Simulation summary

C40 NbSi2 (0001) (P6_222, No. 180), film 4.4 angstroms in thickness
functional: PBE
electron work function: 4.48 eV
experiment: NbSi2 (P6222): work function 4.19 eV (298 K)

orthorhombic Nb1 S2 Se2 Tl3 (Fmm2, No. 42), neutral S antisite on the Tl site (6-fold site), 32-atom host supercell, chemical potentials taken from the elemental phases
functional: PBEsol
remark: doubtful: it includes the strain energy of another functional's geometry
defect formation enthalpy ΔHf: 1.63 eV

monoclinic Ge3 N8 Si2 Sn1 (Pm, No. 6), neutral N-site vacancy (site 7 of 8), 28-atom simulation cell
functional: PBEsol
mean outward NN displacement Δr around the defect: -0.068 Å
maximum atomic displacement in the host lattice: 0.071 Å

ScInO3 (P63/mmc), neutral In vacancy, 30-atom cell, from the pure elements
functional: r²SCAN
defect formation enthalpy ΔHf: 9.23 eV

monoclinic Ge1 Si3 (010) (Cc, No. 9), 6.7 Å film with H-terminated surfaces
functional: PBEsol
slab thickness between the outermost non-H nuclei: 4.588 Å
smallest separation between two non-hydrogen atoms: 2.311 Å

SnSb2Te4, Bi substituting for Sn in a sheet, under +1% of biaxial strain in its plane, 1 in 4
functional: HSE06
remark: doubtful
total spin magnetic moment of the cell: 0.000 μB
maximum site-projected spin moment: 0.000 μB

Al2Cu (P-3m1), Ag substituting for Cu, 1 in 9
functional: r²SCAN
remark: doubtful
electronic DOS in a window of about ±0.4 eV centered on the Fermi energy: 0.245 states/eV per atom

tetragonal As3 Ga1 In2 (I-4m2, No. 119)
functional: r²SCAN
calculated largest energy gap near the Fermi level: 0.236 eV
calculated energy gap between occupied and unoccupied states: 0.236 eV

trigonal S3 Se1 Sn2 (P3m1, No. 156), P dopant on a Se site (site 2 of 2), 16.7% P doping
functional: PBE+D3(BJ)
remark: doubtful: the moment doesn't fit the electron count, so bands are partly filled on this k-mesh
total spin magnetic moment of the cell: 0.743 μB
maximum site-projected spin moment: 0.123 μB

orthorhombic Br3 Cl3 Rb2 Sn1 (Fmm2, No. 42)
functional: r2SCAN+D3(BJ)-ATM
direction-averaged optical dielectric constant: 3.035
mean long-wavelength refractive index: 1.742

Ac3 La1, film with its surfaces parallel to the (111) planes, approximately 9 Å thick, with Sc on the outermost Ac sites
functional: PBEsol
electronic DOS in a window of about ±0.2 eV centered on the Fermi energy: 2.046 states/eV per atom

Pb4Sn4S4Te3Se (I4/mmm)
functional: LDA
formation energy per atom: -0.40 eV per atom

hexagonal Sc8 Te1 (P-62m, No. 189)
functional: LAK
calculated band-gap energy: 0.00 eV

orthorhombic Pt1 W1 (Pmma, No. 51)
functional: PBE
cell parameter a: 4.513 Å
cell parameter along the b axis: 2.760 Å
lattice parameter c: 4.987 Å
mass per unit volume: 20.26 g/cm^3
mean nearest-neighbor separation: 2.760 Å
minimum distance between any two atoms: 2.760 Å

monoclinic Cd1 Cl4 Mg1 (C2/m, No. 12), isolated sheet, 3L
functional: PBE+D3(BJ)
remark: doubtful
reciprocal of the direction-averaged inverse hole effective mass: 1.786 mₑ

Au1 O2, film with its surfaces parallel to the (001) planes, approximately 7 Å thick, with Sb on the outermost Au sites
functional: PBE+D3(BJ)
remark: doubtful
electron work function: 5.95 eV

orthorhombic S4 Ti1 Zr1 (P2_12_12, No. 18)
functional: PBE
B0: 54 GPa

WNbSe2Te2 (P3m1), Bi substituting for Nb, 1 in 4
functional: PBE+rVV10L
remark: doubtful: it includes the strain energy of another functional's geometry
substitution energy: 3.23 eV

monoclinic Ir1 Ru2 (C2/m, No. 12)
functional: PBE
electronic DOS in a window of about ±0.2 eV centered on the Fermi energy: 0.872 states/eV per atom

hexagonal As1 B1 (P6_3/mmc, No. 194), isolated sheet, 1 monolayer
functional: r²SCAN
electron affinity χ: 4.14 eV

monoclinic Al1 In1 O3 (100) (C2/m, No. 12), film 18.9 angstroms in thickness
functional: PBE0@PBE
calculated smallest valence-to-conduction band gap at the same k-point: 4.889 eV

cubic GaP (110), film 21.1 angstroms in thickness
functional: HSE06
calculated band-gap energy: 1.71 eV
experiment: bulk GaP (F-43m): band gap 2.26 eV (300 K)

hexagonal Mo1 Se1 Te1 (P6_3mc, No. 186), isolated sheet, 1 monolayer
functional: PET-OMAD-S+D3(BJ) (machine-learned potential)
formation energy per atom: -0.26 eV per atom

hexagonal Mg1 Te1 (10-10) (P6_422, No. 181), film 6.5 angstroms in thickness
functional: r²SCAN
electron affinity χ: 3.18 eV

MgSnSTe (R3m), (11-20) surface, 10.1 Å film
functional: LDA
ionization energy: 4.69 eV

monoclinic As1 B2 Ga2 N2 Sb1 (Pm, No. 6)
functional: LDA
remark: doubtful: it includes the strain energy of another functional's geometry
formation energy per atom: -0.19 eV per atom

Al2AsP (P-4m2), Se substituting for P, 1 in 8
functional: PBE
remark: doubtful
substitution energy: 0.74 eV

cubic Ni (111) (Fm-3m, No. 225), film 8.0 angstroms in thickness
functional: PBEsol
electronic DOS in a window of about ±0.2 eV centered on the Fermi energy: 1.742 states/eV per atom
spin polarisation near the Fermi level: -80.34 %
maximum site-projected spin moment: 0.726 μB

hexagonal Lu2O3, Sc dopant on a Lu site, (0001)-oriented, in-plane biaxial strain of -1.5%, 1 of 12 sites doped
functional: PBEsol
substitution energy: 0.02 eV

Mg5ZnO6 (C2/m), Au substituting for Mg (site 3 of 3), 10% Au
functional: PBE
calculated energy gap between occupied and unoccupied states: 0.193 eV

C54 TiSi2 (001) (Fddd, No. 70), film 12.7 angstroms in thickness
functional: PET-MAD-S 1.6 (machine-learned potential)
surface energy per unit area: 1.95 J/m²

NbMoCo4 (F-43m), Ta substituting for Nb, 1 in 4
functional: PBEsol
electronic DOS in a window of about ±0.4 eV centered on the Fermi energy: 1.649 states/eV per atom